DFT results

1. Tc2Th2C3 [C2/m]: DFT (r2SCAN) calculated band gap 0.00 eV
2. Al2SrS4 [Fddd]: hybrid DFT (HSE06) calculated band gap 4.81 eV
3. MoZnN2 [P63mc]: hybrid DFT (HSE06) calculated band gap 0.55 eV
4. Ba2SrP2O8 [R-3m]: hybrid DFT (HSE06) calculated band gap 7.17 eV
5. Ca5B4TeO14 [P4/mnc]: hybrid DFT (HSE06) calculated band gap 4.77 eV
6. Cr3Si [Pm-3n]: DFT (PBEsol) calculated band gap 0.00 eV [measured: band gap = 0 eV (A15, metallic, no gap)]
7. LiTeO2Br [P21/m]: hybrid DFT (HSE06) calculated band gap 3.53 eV
8. AlCe3 [P63/mmc]: DFT (r2SCAN) calculated band gap 0.00 eV [measured: band gap = 0 eV (α, Ni3Sn type, a metal, no gap)]
9. NaTe [Pbcn]: hybrid DFT (HSE06) calculated band gap 1.19 eV
10. paraelectric Al2BaO4: DFT (r2SCAN) calculated band gap 4.54 eV [measured: Al2BaO4 (P63): band gap = 5.8 eV (approximate)]
11. HfLi2TeO6 [R3]: hybrid DFT (HSE06) calculated band gap 5.11 eV [measured: band gap = 3.98 eV (powder)]
12. Gd3(BO3)S3 [P-1]: hybrid DFT (HSE06) calculated band gap 2.41 eV
13. Ge3Se4 [C2/m]: optB86b-vdW calculated band gap 0.00 eV
14. CrB-type YSi [Cmcm]: DFT (r2SCAN) calculated band gap 0.00 eV [measured: band gap = 0 eV (metallic, no gap)]
15. Zn2SeS [R3m]: hybrid DFT (HSE06) calculated band gap 2.62 eV
16. RuSi4P4 [P1]: DFT (r2SCAN) calculated band gap 1.66 eV [measured: band gap = 1.9 eV (powder, diffuse reflectance)]
17. α-CuV2O6 [P-1]: r2SCAN+U+rVV10 calculated band gap 1.91 eV
18. ferroelectric LiNbO3 [R3c]: G0W0 with spin-orbit coupling calculated band gap 5.46 eV [measured: optical gap = 3.8 eV (single crystal, onset of fundamental absorption, approximate)]
19. Sr5B3O9Br [C2221]: hybrid DFT (HSE06) calculated band gap 5.63 eV
20. C3H8S2 [P21/c]: evGW0 calculated band gap 7.19 eV
21. CuSeO3 [P-1]: DFT (r2SCAN) calculated band gap 1.00 eV [measured: CuSeO3 (phase not stated): band gap = 3.9 eV]
22. Ag2CdSiSe3S [P1]: DFT (r2SCAN) calculated band gap 1.29 eV
23. Ga2Mg [P63/mmc]: DFT (r2SCAN) calculated band gap 0.00 eV
24. (S8)3(AsI3) [R3m]: r2SCAN+rVV10 calculated band gap 2.18 eV [measured: band gap = 2.31 eV]
25. MgAg2SiSe3S [Pc]: hybrid DFT (HSE06) calculated band gap 2.42 eV
26. Fe2Y3Si3 [Cmcm]: DFT (r2SCAN) calculated band gap 0.00 eV
27. BaLiBO3 [P21/c]: hybrid DFT (HSE06) calculated band gap 6.15 eV
28. Ag2CaSe2 [P-3m1]: hybrid DFT (HSE06) calculated band gap 1.49 eV
29. SnS2 [R-3m]: hybrid DFT (HSE06) calculated band gap 2.26 eV [measured: SnS2 (P-3m1): band gap = 2.2 eV (n-type)]
30. YN3O9 [P21/c]: an optimally tuned hybrid with spin-orbit coupling calculated band gap 7.59 eV
31. BeMg2N2 [I4/mmm]: hybrid DFT (HSE06) calculated band gap 1.99 eV
32. Pb2O3 [P21/c]: evGW0 calculated band gap 2.30 eV